GGA-PBE predicts that the cubic AsB(110) surface (10.2 Å film) has a conduction band minimum below the vacuum level of 4.73 eV.
HSE06@PBE predicts that a freestanding sheet of B4C2SSe (remark: doubtful) has a valence band maximum below the vacuum level of 4.61 eV.
r²SCAN gives the MoNiSi(110) surface in F-43m, cubic (4.0 Å film) (remark: doubtful: it includes the strain energy of another functional's geometry) a surface formation energy of 1.99 J/m².
r2SCAN+D3(BJ) gives a freestanding sheet of GaSbSe2Te in R3m, rhombohedral (3 layers) (remark: doubtful: it includes the strain energy of another functional's geometry) a cleaving energy of 0.37 J/m².
GGA-PBEsol gives low cristobalite (O2Si) a formation energy per atom of -2.77 eV per atom. Experimentally, it has a formation enthalpy of -215.95 kcal/mol (β-cristobalite, 298 K, low-temperature form, below 523 K).
GGA-PBEsol gives neutral Si on the Ta site in C2SiTa in P6_3mc, hexagonal (32-atom cell, from the pure elements) a formation enthalpy of -0.07 eV.
DFT-LDA gives W3Au5 in Im-3m a formation energy per atom of 0.69 eV per atom.
r²SCAN predicts that In incorporated on the Zn sublattice in Al5Zn2 in C2/m, monoclinic (under +1.5% of biaxial strain in the (001) plane ({311} on the underlying cubic axes), 1 in 10) has a D(E) averaged from about 0.4 eV below to about 0.4 eV above EF of 0.345 states/eV per atom.
CHGNet 0.3.0+D3(BJ) (machine-learned potential) predicts that the beta-N4Si3(0001) surface (7.3 Å film) has a surface formation energy of 2.67 J/m². In experiments on N4Si3 (phase not stated), the mean surface energy is 1.8 J/m² (clean powder).
LDA+U predicts that the ordered Hf0.5Ti0.5O2(110) surface in Pmc2_1, orthorhombic (7.1 Å film) has a conduction band minimum below the vacuum level of 3.91 eV.
SevenNet-l3i5 (machine-learned potential) predicts that RuNiAl3 in I4mm has a formation energy per atom of -0.63 eV per atom.
GGA-PBEsol predicts that the FeNi(11-20) surface in R-3m, rhombohedral (8.7 Å film) has a D(E) averaged from about 0.2 eV below to about 0.2 eV above EF of 1.018 states/eV per atom, a spin polarization near the Fermi level of -66.57 % and a highest spin moment of any atom of 2.910 μB.
PBE+D4 predicts that the hexagonal CdSe(10-10) surface (11.2 Å film) has a valence band maximum below the vacuum level of 5.66 eV. In the lab, CdSe (P63mc) shows an ionisation energy of 6.6 eV (photoemission threshold).
rev-vdW-DF2 predicts that Cl substituting for S in MoTaS2Se2 in P-6m2 (1 in 8) (remark: doubtful: it includes the strain energy of another functional's geometry) has a substitutional energy of -0.54 eV.
r2SCAN+D3(BJ) gives the CaISbSr(110) surface in P4/mmm, tetragonal (9.9 Å film) a surface formation energy of 0.37 J/m².
GGA-PBE gives the (110) surface of HfTiN2 in P4/mmm (4.4 Å film) a D(E) averaged from about 0.2 eV below to about 0.2 eV above EF of 0.557 states/eV per atom.
WC predicts that the ordered Ga0.5Al0.5N(11-20) surface in R3m, rhombohedral (6.3 Å film) has a conduction band minimum below the vacuum level of 3.84 eV.
SevenNet-l3i5 (machine-learned potential) gives the La2NiSi3(11-20) surface in P-6m2, hexagonal (6.0 Å film) a surface formation energy of 0.96 J/m².
HSE06@PBE predicts that SrCaMg2O8 in P-1 has a calculated band-gap energy of 5.34 eV.
GGA-PBE predicts that the (100) surface of Nb2CN in C2/m (6.7 Å film) has a D(E) averaged from about 0.2 eV below to about 0.2 eV above EF of 0.453 states/eV per atom.
GGA-PBEsol predicts that AsNbPTa in Imm2, orthorhombic has a lattice constant a of 3.360 Å, a cell length b of 3.388 Å, a c-axis length of 11.46 Å, a theoretical density of 9.665 g/cc, a mean nearest-neighbor separation of 2.539 Å and a minimum atomic pair distance r_min of 2.511 Å.
PBE+D3 predicts that Ga3SbAs2 in P3m1 has a calculated HOMO-LUMO energy gap ΔEHL of 0.000 eV.
SevenNet-0 (machine-learned potential) gives Al incorporated on the Si sublattice in Ge2N4Si in Imma, orthorhombic (1 in 4) a substitutional energy of 0.59 eV.
GGA-PBEsol predicts that CaCl2-type GeO2 in Pnnm (under -1% of biaxial strain in the (100) plane) has a lattice constant a of 4.386 Å, a cell length b of 4.499 Å and a c-axis length of 2.857 Å.